DFT results

YbAgGe (P-62m) | revPBE+D3 | bulk elastic modulus 79 GPa
potassium hexafluoroyttrate (K$_3$YF$_6$) (#14) | LDA | atomic volume 17.0 Å3/atom
sodium lutetium sulfide (NaLuS$_2$) (#166) | r2SCAN | atomization energy per atom 4.92 eV/atom
rock-salt ytterbium(II) telluride | SCAN | enthalpy of formation -1.69 eV/atom
BaAg2SnS4 (I222) | r2SCAN0 | enthalpy of formation -1.01 eV/atom
tetrapotassium hexaniobate (K$_4$Nb$_6$O$_{17}$) (#33) | PBE (remark: without LO-TO splitting) | ω$_{max}$(Γ) 886 1/cm
Be3Al2Si6O18 (P6/mcc) | HSEsol | lattice parameter a 9.168 Å | length of lattice vector c 9.176 Å; vs experiment: a = 9.215, c = 9.19 Å (beryl, 298 K)
ilmenite-type cobalt titanium trioxide | r2SCAN (remark: with HSE06's ε∞) | frequency of the highest optical mode at Γ with LO–TO splitting 777 1/cm
neodymium(III) phosphate (NdPO$_4$) (#14) | AM05 | C33 174 GPa | C44 54.1 GPa | C66 52.8 GPa
half-Heusler MnNiSb | revPBE | spin magnetic moment of Mn 3.68 μB | spin magnetic moment of Ni 0.24 μB; vs experiment: ordered moment = 3.79 μB (for Mn, 15 K, polarized neutron scattering), ordered moment = 0.19 μB (for Ni, 15 K, polarized neutron scattering)
zinc-blende mercury(II) selenide | revPBE | C33 47.5 GPa | C44 20.9 GPa | C66 20.9 GPa; vs experiment: C44 = 22 GPa (single crystal, 298 K)
Cd2Re2O7 (Fd-3m) | RPBE | spin magnetic moment of Re 0.06 μB